First-principles data

We ran SCAN+rVV10 on tetragonal ZrCuAl2 (space group P4/mmm) and found that its computed bandgap is 0.0 eV.
We ran DFT (LDA) on monoclinic Y5Ge (space group C2/m) and found that its computed bandgap is 0.0 eV.
When rhombohedral GeSi7 (space group R3m) is calculated with GFN1-xTB (tight binding), the computed bandgap is 0.5 eV.
We ran hybrid DFT (HSE06) on orthorhombic SrCuZn2Sn (space group Imm2) (with the lattice vectors of SrAuZn2Sn) and found that its computed bandgap is 0.0 eV.
We ran hybrid DFT (HSE06) on Sn2GeSi5 (space group P-42m) and found that its computed bandgap is 0.8 eV.
We ran rev-vdW-DF2 on CdI2-type hafnium disulfide ((0001) plane strained biaxially by +1.5%) and found that its computed bandgap is 1.1 eV. Measurements on unstrained HfS2 (1T octahedral layered, P-3m1) find a band gap of 1.96 eV.
We ran hybrid DFT (HSE06) on tetragonal CGe2 (space group I4_1/amd) and found that its computed bandgap is 0.0 eV.
When rhombohedral Ga7P2N3Sb2 (space group R3m) is calculated with DFT (PBEsol), the computed bandgap is 0.0 eV.
We ran DD-r²SCANH on 10H-silicon carbide (space group P3m1) ((10-10) plane strained biaxially by +0.5%) and found that its computed bandgap is 3.2 eV. Measurements on unstrained SiC (2H, P63mc) find a band gap of 3.35 eV (indirect).
We ran DD-r²SCANH on rhombohedral cesium trifluoride (space group R-3m) and found that its computed bandgap is 6.5 eV.
We ran hybrid DFT (HSE06) on monoclinic Ba3Pt3Al2ZnIn3 (space group Cm) and found that its computed bandgap is 0.0 eV.
When Ti3MoC2N2 (space group Cmmm) is calculated with HISS, the computed bandgap is 0.0 eV.
When Cd3HgS3Te (space group Pmm2) is calculated with GW (G0W0@HSE06), the computed bandgap is 1.1 eV.
We ran LDA (VWN) on rhombohedral titanium disulfide (space group R3m) (with the lattice vectors of TiSe2) and found that its computed bandgap is 0.0 eV. Experiment gives unstrained TiS2 (C6 (CdI2 type), P-3m1) an optical gap of 0.7 eV (298 K, near-stoichiometric, slightly Ti-rich).
We ran hybrid DFT (HSE06) on B20 RuGe (uniaxial strain ε = -1% along [111]) (remark: doubtful) and found that its computed bandgap is 0.6 eV. Experiment gives unstrained RuGe (B20 cubic, P213) a band gap of 0.15 eV (ceramic, electrical resistivity).
When LiZnP (space group F-43m) (at 3 GPa) is calculated with WC, the computed bandgap is 1.2 eV. As measured, LiZnP (F-43m) at ambient pressure has a band gap of 2.04 eV (direct).
We ran HISS on Fe2CoGe (space group P4/mmm) (-1% biaxial strain in the (100) plane) and found that its computed bandgap is 0.0 eV.
When monoclinic Cs2ScAlTe4 (space group C2) is calculated with mBJ, the computed bandgap is 2.4 eV.
We ran HSEsol+SOC on cubic RhNiAs (space group F-43m) and found that its computed bandgap is 0.0 eV.
When Lu2TeSeH2 (space group P-6m2) (1 + 1 superlattice) is calculated with hybrid DFT (HSE06), the computed bandgap is 2.2 eV.
We ran PBEsol+D3 on γ-InSe (space group R3m) (+3% uniaxial strain along [1-100]) (remark: doubtful: the gap is so narrow that the bands may be crossed or inverted) and found that its computed bandgap is 0.1 eV. When unstrained InSe (rhombohedral, R3m) is measured, the band gap is 1.32 eV (indirect).
When orthorhombic PbMgSnSe3 (space group Imm2) is calculated with HISS, the computed bandgap is 0.9 eV.
When orthorhombic KRb3Pd2H4 (space group Amm2) is calculated with DFT (PBEsol), the computed bandgap is 0.9 eV.
We ran hybrid DFT (HSE06) on Ti2TaB6 (space group P6/mmm) and found that its computed bandgap is 0.0 eV.
We ran sX-LDA on Ra4TeSeF4 (space group Cmmm) and found that its computed bandgap is 3.2 eV.
We ran AM05 on tetragonal NaIn3 (space group I4/mmm) and found that its computed bandgap is 0.0 eV.
We ran hybrid DFT (HSE06) on GaAl2BN4 (space group I-4) (at 9 GPa) and found that its computed bandgap is 4.4 eV.
When orthorhombic In6P2As3Sb (space group Pmm2) is calculated with r²SCAN+rVV10, the computed bandgap is 0.0 eV.
When KAg2SbSe3S (space group Cm) is calculated with r²SCANh, the computed bandgap is 1.2 eV.
We ran hybrid DFT (HSE06) on Mg6SO3Se2 (space group P1) (+1% biaxial strain in the (100) plane) and found that its computed bandgap is 2.7 eV.
When orthorhombic Cu2GeS2Se (space group Imm2) (with the lattice vectors of Cu2SiS2Se) is calculated with DFT (PBEsol), the computed bandgap is 0.0 eV.
We ran vdW-DF3-opt1 on monoclinic ZrZn5 (space group P2/m) and found that its computed bandgap is 0.0 eV.